DFT results

double perovskite Ca$_2$InO$_6$Os, $\mathrm{Ca_{In}}$[0] center, 40-atom supercell, referenced to the pure elements by PBEsol (remark: not the ground state) => defect formation energy -3.03 eV
CoFe$_2$Pt(1 0 0) surface (I$\bar{4}$m2), 5.4 Å slab by HISS (remark: doubtful: the cells may be in different spin or electronic states, so their differences needn't come from the stated change) => density of states within about 0.2 eV of the Fermi level 0.212 states/eV per atom, spin polarisation near the Fermi level -0.88 %, largest spin moment on one atom 3.476 μB
In$_3$NP$_2$ (P3m1), $\mathrm{V_{N}}$[0] center (site 2 of 2), 36-atom supercell, referenced to the pure elements by r²SCAN => defect formation energy 0.73 eV
Co$_2$HfIn$_2$Ni$_2$Zr (P$\bar{4}$m2) by BEEF-vdW => net moment 0.25 μB per atom
RuAl2 (I4/mmm) by HSE06 => calculated widest gap near the Fermi level 0.466 eV, calculated gap between filled and empty levels 0.466 eV [experimental value: RuAl2 (Fddd): band gap 0.3 eV (polycrystal, 95% dense, Arrhenius fit of resistivity above 500 K)]
Ag$_2$BeSe$_4$Sn(1 0 0) surface (I$\bar{4}$), 14.7 Å slab by r²SCAN => calculated band gap 0.00 eV
Sr3SiO5 (P4/ncc), Bi substituting for Sr (6-fold site), 1 in 12 by PBEsol+D3(BJ) => calculated widest gap near the Fermi level 1.971 eV, calculated gap between filled and empty levels 0.618 eV
SrAuSbTe3 (P21/m), (010) surface, 6.6 Å film by HSE12 => electron affinity 3.53 eV